Computed values

Pd2InSb in Pmma, -2% biaxial strain in the (010) plane by DFT (PBEsol) => mean density of states in a window of roughly ±0.2 eV centred on E_F 0.411 states/eV per atom
InGaSe2, sheet, +4.8% biaxial strain in its plane by WC (remark: without LO-TO splitting) => highest Γ-point phonon frequency 251 1/cm
AlGaO₃ in R3c, #161, biaxially strained by -1% in the (11-20) plane by DFT (PBEsol) => computed direct band gap 4.083 eV [expt.: AlGaO3 (alloy, R-3c): band gap 6.45 eV (film, XPS energy-loss onset)]
ordered GaSe₀.₇₅S₀.₂₅ in P3m1, #156, biaxially strained by +2% in the (0001) plane by PBE+D3(BJ) => a-axis lattice constant 3.812 Å, lattice parameter c 15.53 Å, density ρ 4.656 g/cm3, average nearest-neighbor distance ⟨d_NN⟩ 2.458 Å, shortest Ga–neighbor distance in the first coordination shell 2.416 Å, largest Ga–ligand distance in the first coordination shell 2.493 Å